Simulation summary

Sn2SiN4 in Imma / r2SCAN meta-GGA / formation energy -0.18 eV per atom
trirutile-type lithium hexafluorogermanate, Pb replacing Li (Pb_Li), 1 in 8 / r2SCAN meta-GGA / net spin magnetization integrated over the cell 1 Bohr magnetons / maximum atom-resolved spin moment 0.248 Bohr magnetons
Tl2Pd3Se4 (thallium palladium selenide) in Fmmm, (110) face, 10.8 Å film / vdW-DF2 / theoretical smallest direct gap 0.232 eV
Mg-Ni-Cu compound Mg4NiCu2 in R-3m, (0001) face, 21.0 Å film / DFT-LDA / work function φ 3.53 eV
PtSi2 (platinum silicide) in Pnnm, (110) face, 12.3 Å film / DFT (PBEsol) / surface energy γ 1.42 J m-2
Sr-Rh-Ag compound Sr4RhAg in C2/c / optB88-vdW / electronic density of states near the Fermi level (within about 0.4 eV) 0.579 states/eV per atom
stannite copper cadmium tin sulfide, Mn replacing Sn (Mn_Sn), 1 in 4 / r2SCAN meta-GGA / net spin magnetization integrated over the cell 3 Bohr magnetons / maximum atom-resolved spin moment 3.886 Bohr magnetons
CaTlI3 in P21/m, sheet, 1 layer / vdW-DF-cx / conduction band minimum below the vacuum level 2.51 eV
Y6PSe3S2 in C2/m / r2SCAN meta-GGA / electronic density of states near the Fermi level (within about 0.4 eV) 0.361 states/eV per atom
K4PdP2S8 in P-1 / WC / theoretical max. energy gap near EF 1.621 eV / theoretical HOMO-LUMO energy gap ΔEHL 1.621 eV
Cu-Al compound Cu2Al in P-3m1, (10-10) face, 14.2 Å film / EAM (force field) (remark: doubtful: the cells may differ in a second way, such as a distortion that only some of them made, so their differences needn't come from the stated change) / surface energy γ 1.30 J m-2
Ac2GeI2 in R-3m, Sn replacing Ge (Sn_Ge), 1 in 7 / MACE-MPA-0 (machine-learned potential) (remark: doubtful: it includes the strain energy of another functional's geometry) / substitution energy E_sub 0.30 eV
BaInP (barium indium phosphide) in Pnma, (100) face, 3.8 Å film / r2SCAN meta-GGA / conduction band minimum below the vacuum level 2.61 eV
GeScBiTe4 in I-4m2 / B1WC (remark: doubtful: it includes the strain energy of another functional's geometry) / enthalpy of mixing ΔH_mix from the I-4m2 end members GeSc2Te4 and GeBi2Te4 18.42 meV per atom
Sc-Ag-Ga compound ScAgGa in P31m, neutral Ga vacancy defect (Vac_Ga), 27-atom cell, from the pure elements / DFT (PBEsol) / defect formation energy 2.24 eV
Ir4Ag2Rh in Cmcm / BEEF-vdW (remark: doubtful: it includes the strain energy of another functional's geometry) / formation energy 0.28 eV per atom
LiSrAs in Pnma, (010) surface, 4.5 Å film / DFT (PBEsol) / surface energy γ 0.77 J m-2
Mg-Bi compound Mg5Bi in R32, (10-10) face, 9.6 Å film / HSE06 hybrid DFT (remark: doubtful: it includes the strain energy of another functional's geometry) / surface energy γ 0.58 J m-2
Ru2Al3 in I4/mmm, Cr substituting for Al (next to 6 Al and 8 Ru), 1 in 15 / HSE06 hybrid DFT / electronic density of states near the Fermi level (within about 0.4 eV) 0.225 states/eV per atom / spin polarisation of the electronic states near the Fermi level 3.03 % / net spin magnetization integrated over the cell 3.17 Bohr magnetons / maximum atom-resolved spin moment 3.018 Bohr magnetons
GdAl2Si2 (gadolinium aluminum silicide) in P-3m1 / DFT (PBEsol) / volume 19.8 Å^3/atom; vs measured: volume = 20.26 Å³/atom (diffraction)
Pt-Pd compound Pt3Pd5 in R-3m, Ni replacing Pd (Ni_Pd) (site 3 of 3), 1 in 20 / r2SCAN meta-GGA / cell length a 5.528 angstrom / unit-cell edge length c 13.58 angstrom / doped-site bond distance d_avg, averaged over the 12 nearest neighbours 2.729 angstrom / relative change in mean atomic volume -0.322 %
Ba3MnSb2O6 in P-3m1 / DFT (PBEsol) / bulk modulus K 75 GPa
ordered K0.25Na0.75H in Pm-3m / DFT (PBEsol) / θD^el 437.1 K
V5Sb4 (vanadium antimonide) in I4/m / HSE06 hybrid DFT / electronic density of states near the Fermi level (within about 0.2 eV) 0.449 states/eV per atom
Sn2HgS3 (tin mercury sulfide) in I4/mmm / r2SCAN meta-GGA / volume 23.2 Å^3/atom
Ca2BiS (calcium bismuth sulfide) in R-3m / PET-OMat-S (machine-learned potential) / GH 22.87 GPa / polycrystalline Young's modulus (Hill) 58.16 GPa / elastic stiffness constant C11 65.66 GPa / elastic stiffness constant C12 29.14 GPa / elastic stiffness constant C13 25.57 GPa / elastic stiffness constant C33 93.70 GPa
LiSc2NbN4 (lithium scandium niobium nitride) in Fmm2, C replacing N (C_N) (next to 1 Li, 1 Nb and 4 Sc), 1 in 16 / HSE06 hybrid DFT (remark: doubtful: the k-mesh, or the interpolation on it, may be too coarse) / theoretical max. energy gap near EF 1.549 eV
Zr-Ta-Ag compound ZrTaAg in P4/nmm, (100) face, 5.1 Å film / TASK / work function φ 3.03 eV
HfNiAl5 in P4/mmm, Zr substituting for Hf, 1 in 4 / r2SCAN-L / electronic density of states near the Fermi level (within about 0.4 eV) 0.367 states/eV per atom
Sn3GeS4Se4, nanosheet / HSE06 hybrid DFT / conduction band minimum below the vacuum level 5.23 eV
BeCd3Zn2Te6 (beryllium cadmium zinc telluride) in P1, neutral Zn vacancy defect (Vac_Zn) (site 2 of 2), 24-atom cell, from the pure elements / r2SCAN meta-GGA (remark: doubtful: it includes the strain energy of another functional's geometry) / defect formation energy 2.44 eV
SrLa2AlO in P4/mmm / WC / electronic density of states near the Fermi level (within about 0.4 eV) 0.561 states/eV per atom